{"compound": "trigonal SrRh₂P₂", "space_group": "#154", "method": "PET-MAD-S 1.6 (machine-learned potential)", "formation energy per atom [eV/atom]": -1.10}
{"compound": "hexagonal PdAgC₂", "space_group": "#194", "method": "MACE-MPA-0 (machine-learned potential)", "remark": "doubtful: it relaxed to a cell whose proportions differ from the given one's by over 8%", "formation energy per atom [eV/atom]": 1.58}
{"compound": "NiAuTe", "space_group": "P4/nmm", "method": "hybrid DFT (HSE06)", "remark": "without LO-TO splitting", "highest Γ-point phonon frequency [cm⁻¹]": 181}
{"compound": "rhombohedral ordered Mg₀.₂Hg₀.₈S₀.₈Se₀.₂", "space_group": "#160", "method": "DFT (r2SCAN)", "density ρ [g cm⁻³]": 6.590, "average nearest-neighbor distance [Å]": 2.544, "unit-cell parameter a [Å]": 4.203, "unit-cell edge length c [Å]": 51.08, "average Mg-site bond length (4 nearest neighbors) [Å]": 2.531}
{"compound": "FrRbAg2Te2", "space_group": "P-3m1", "system": "+1.12% shear strain between [11-20] and [1-100]", "method": "mTASK", "theoretical direct gap E_g,dir [eV]": 1.602}
{"compound": "trigonal Hf₃VP₄", "space_group": "#156", "method": "r²SCAN+rVV10", "formation energy per atom [eV/atom]": -1.28}
{"compound": "CuVO3", "space_group": "Cm", "method": "B3PW91", "theoretical VBM–CBM gap [eV]": 2.31}
{"compound": "tetragonal NbBiO₅", "space_group": "#85", "method": "DFT (PBEsol)", "remark": "doubtful", "total (electronic + ionic) dielectric constant": 72.6}
{"compound": "Pb2HfZrO6", "space_group": "R3", "method": "DFT (r2SCAN)", "remark": "doubtful: two programs disagree under PBEsol", "birefringence Δn (n_e − n_o)": -0.133}
{"compound": "tetragonal MnCo₂Sn", "space_group": "#123", "experiment": "MnCo2Sn (L2_1, Fm-3m): ordered moment 4 μB (for Mn)", "method": "SCAN+rVV10", "N(E) within ~0.4 eV of E_F [states/eV per atom]": 0.661, "near-E_F spin polarization [%]": -5.99, "maximum spin magnetic moment on a single atom [Bohr magnetons]": 3.465}
{"compound": "NaTaO3", "space_group": "R-3", "experiment": "NaTaO3 (perovskite, Pnma): band gap 4.0 eV (approximate)", "method": "r²SCAN+D3(BJ)", "theoretical direct gap E_g,dir [eV]": 5.290}
{"compound": "cubic TiNi₂Pb", "space_group": "#225", "system": "fixed TiNi₂Sn cell", "method": "MACE-MPA-0 (machine-learned potential)", "remark": "without LO-TO splitting", "highest Γ-point phonon frequency [cm⁻¹]": 180}
{"compound": "Nb2Pd", "space_group": "Fmmm", "system": "-1% biaxial strain in the (100) plane", "method": "HSE12s", "N(E) within ~0.2 eV of E_F [states/eV per atom]": 0.568, "mean magnitude of the group velocity on the Fermi surface [10⁵ m/s]": 5.979, "E(ε) − E(0) [meV atom⁻¹]": 1.558, "⟨σ_∥⟩ (tension positive) [GPa]": -1.513}
{"compound": "tetragonal Co₂Al₃", "space_group": "#139", "method": "PET-OMat-S (machine-learned potential)", "remark": "without LO-TO splitting", "highest Γ-point phonon frequency [cm⁻¹]": 395}
{"compound": "hexagonal NiSn", "space_group": "#194", "system": "fixed AuSn cell", "method": "DFT (r2SCAN)", "magnetization M [μ_B/atom]": 0.00}
{"compound": "monoclinic KSeO₂Cl", "space_group": "#11", "method": "MGGAC", "remark": "doubtful", "hole effective mass (harmonic mean over directions) [m_e]": 0.841}
{"compound": "MgAcGeBr", "space_group": "R-3m", "method": "r²SCAN+D3(BJ)", "theoretical direct gap E_g,dir [eV]": 1.329}
{"compound": "orthorhombic ordered MgZn₀.₅Cd₀.₅PtO₄", "space_group": "#44", "method": "DFT (PBEsol)", "formation energy per atom [eV/atom]": -1.44}
{"compound": "cubic Ca₄Au₄BiSb₃", "space_group": "#215", "system": "fixed Sr₄Au₄BiSb₃ cell", "method": "DFT (PBEsol)", "remark": "without LO-TO splitting", "highest Γ-point phonon frequency [cm⁻¹]": 171}
{"compound": "rhombohedral AgTaF₆", "space_group": "#166", "method": "DFT (r2SCAN)", "density ρ [g cm⁻³]": 6.006, "average nearest-neighbor distance [Å]": 2.000, "unit-cell parameter a [Å]": 7.268, "unit-cell edge length c [Å]": 7.302, "average Ag-site bond length (12 nearest neighbors) [Å]": 2.809}
{"compound": "Hf3Se2", "space_group": "I4/mmm", "method": "HSE06+D3(BJ)", "formation energy per atom [eV/atom]": -1.15}
{"compound": "hexagonal LaTeF", "space_group": "#194", "system": "fixed LaSeF cell", "method": "HISS+SOC", "theoretical VBM–CBM gap [eV]": 1.40}
{"compound": "tetragonal Pb₆CdTe₇", "space_group": "#139", "method": "DFT (PBEsol)", "hole effective mass (harmonic mean over directions) [m_e]": 0.180, "Hill shear modulus [GPa]": 25.66, "Hill Young's modulus E_H [GPa]": 64.67, "C11 [GPa]": 77.63, "C12 [GPa]": 47.89}
{"compound": "tetragonal HfIn₂Zn", "space_group": "#119", "method": "OFR2", "atomic volume [Å³/atom]": 19.9}
{"compound": "tetragonal WCo₂Cu", "space_group": "#139", "method": "HISS", "remark": "doubtful: a missing or small moment may come from starting with too little spin, or none", "N(E) within ~0.2 eV of E_F [states/eV per atom]": 0.363}
{"compound": "hexagonal Li₂Ba₂SbBi", "space_group": "#187", "method": "DFT (PBEsol)", "bulk modulus K [GPa]": 32}
{"compound": "β-CdP₂", "experiment": "volume 23.04 Å³/atom (diffraction)", "method": "PET-OMAD-S+D3(BJ) (machine-learned potential)", "atomic volume [Å³/atom]": 22.1}
{"compound": "Sn2SiGeSe8", "space_group": "P-1", "method": "r²SCAN+D3(BJ)", "formation energy per atom [eV/atom]": -0.33}
{"compound": "rhombohedral ordered Sn₀.₈Ge₀.₂Te", "space_group": "#166", "method": "PBE0", "atomic volume [Å³/atom]": 31.1}
{"compound": "hexagonal ordered KSe₀.₅S₀.₅", "space_group": "#186", "system": "ε_biax = +3% in the (0001) plane", "method": "DFT (r2SCAN)", "atomic volume [Å³/atom]": 33.2}
{"compound": "wolframite-type NiMoO₄", "space_group": "#13", "system": "+2% equibiaxial strain in (010), other strain components zero", "method": "PBEsol+DMFT", "remark": "not the ground state", "long-time d-shell moment in the paramagnet (maximum over sites) [Bohr magnetons]": 1.855, "max. d-shell μ_inst [Bohr magnetons]": 1.900}
{"compound": "monoclinic ScSbSe₃", "space_group": "#11", "method": "DFT (r2SCAN)", "remark": "doubtful: this method may have relaxed the cell to another structure than the given one", "orientationally averaged electronic relative permittivity ε_r,∞": 9.691}